According to r2SCAN meta-GGA, CsRbH4N2 [Pm] (+1.5% biaxial strain in the (001) plane) has a largest H–ligand distance in the first coordination shell of 1.025 angstrom and an out-of-plane strain ε⊥ for the (001) orientation of -0.933 %.
At the AM05 level, Cs2Rb2Br3I [Cmmm] (remark: doubtful) shows a directionally averaged hole effective mass (harmonic mean) of 2.012 m_e.
At the r2SCAN meta-GGA level, In2GaAlP4 [P3m1] (at 8 GPa) shows a lowest optical phonon frequency at Γ (imaginary shown as negative) of 39.97 cm^-1.
At the GGA-PBEsol level, copper indium diselenide [R3m] shows an average volume per atom of 24.0 Å³ per atom. In experiments on CuInSe2 (I-42d), the volume is 24.29 Å³/atom (diffraction).